DFT results

PET-OMAD-S+D3(BJ) (machine-learned potential) predicts that SbN9 in R-3 (at 1 GPa) has an average volume per atom of 12.6 Å³ per atom. r2SCAN predicts that CoPd4Zn intermetallic in P4/mmm (remark: doubtful: the cell isn't fully relaxed) has an average volume per atom of 14.1 Å³ per atom. r2SCAN gives LiNbO3-type ZnSnO3 an average volume per atom of 11.3 Å³ per atom. TM gives CuGa2PS2 in I-4m2 (uniaxially strained by +3% along [001]) an average volume per atom of 19.1 Å³ per atom. PET-OMAD-S+D3(BJ) (machine-learned potential) gives BiSbSe4 in P-1 an average volume per atom of 25.5 Å³ per atom. MACE-MPA-0 (machine-learned potential) gives MnFe3Co3Pt in Pmm2 (+2.4% biaxial strain in the (010) plane) an average volume per atom of 12.7 Å³ per atom. MACE-MPA-0 (machine-learned potential) gives FeCo3 in P4/mmm an average volume per atom of 11.4 Å³ per atom. SevenNet-l3i5 (machine-learned potential) gives Pb2ScO3F in P4/nmm an average volume per atom of 16.1 Å³ per atom. PBEsol gives In8Al2P8BiSb in Pm (-1% (010) biaxial strain) an average volume per atom of 26.1 Å³ per atom. SevenNet-l3i5 (machine-learned potential) gives scandium cobalt aluminum germanide (Sc2CoAlGe) in C2/m an average volume per atom of 17.5 Å³ per atom. rVV10 gives C2H4N2S2 in P2_1/c an average volume per atom of 12.2 Å³ per atom. SevenNet-l3i5 (machine-learned potential) gives Mo4WAl intermetallic in C2/m (-1% (001) biaxial strain) an average volume per atom of 15.7 Å³ per atom. LDA predicts that Mg2YPO6 in R3 has an average volume per atom of 10.0 Å³ per atom. HSEsol gives TaNbPt intermetallic in Fmmm an average volume per atom of 17.2 Å³ per atom. PBEsol gives WAlO4 in C2/m an average volume per atom of 9.9 Å³ per atom. Experimentally, it has a volume of 9.78 Å³/atom (diffraction). SevenNet-l3i5 (machine-learned potential) predicts that scandium hafnium oxide (Sc5Hf3O8) in R-3m has an average volume per atom of 11.5 Å³ per atom. PET-OMAD-S (machine-learned potential) predicts that molybdenum aluminum oxide (MoAlO2) in R-3m (at a pressure of 8 GPa) has an average volume per atom of 10.4 Å³ per atom. r2SCAN predicts that ordered Cd0.5Zn0.5S in P4/mmm has an average volume per atom of 18.4 Å³ per atom. PBEsol predicts that HfZr2O6 in P-3m1 has an average volume per atom of 10.7 Å³ per atom. PET-MAD-S 1.6 (machine-learned potential) gives AgSn in P63/mmc an average volume per atom of 23.2 Å³ per atom. PET-MAD-S 1.6 (machine-learned potential) predicts that Ag3Al5 intermetallic in Pmmm has an average volume per atom of 16.2 Å³ per atom. r2SCAN predicts that alpha-NbO2 in I4_1/a (+1% (001) biaxial strain) has an average volume per atom of 11.9 Å³ per atom. Measurements on unstrained NbO2 (I41/a) find a volume of 11.71 Å³/atom (diffraction). HSE06 predicts that NiAgPd2In2 intermetallic in P3m1 (+1% (11-20) biaxial strain) has an average volume per atom of 16.4 Å³ per atom. PBEsol predicts that Ti5Al11 intermetallic in P4mm (uniaxially strained by +2.4% along [110]) has an average volume per atom of 15.8 Å³ per atom. MACE-MPA-0 (machine-learned potential) gives ordered FeSi0.75Ge1.25 in C2 an average volume per atom of 15.6 Å³ per atom. MACE-MPA-0 (machine-learned potential) gives InBiSi2O7 in C2 an average volume per atom of 13.2 Å³ per atom. vdW-DF-cx gives Mg2CdZnTe4 in Cm an average volume per atom of 33.2 Å³ per atom. PBEsol gives β-SnS (+1% (001) biaxial strain) an average volume per atom of 23.4 Å³ per atom. Measurements on unstrained SnS (Pnma) find a volume of 24.54 Å³/atom (diffraction). MACE-MPA-0 (machine-learned potential) gives magnesium lanthanum iridium germanide (MgLaIrGe2) in F222 (F222 site ordering) an average volume per atom of 20.0 Å³ per atom. vdW-DF2 gives SiHBr3 in P63 an average volume per atom of 31.5 Å³ per atom. PBEsol gives potassium copper sulfide (KCu4S3) in P4/mmm (+1% (001) biaxial strain) an average volume per atom of 16.8 Å³ per atom. rev-vdW-DF2 gives titanium tin platinum selenide (TiSnPtSe6) in P312 (at a pressure of 4 GPa) an average volume per atom of 21.5 Å³ per atom.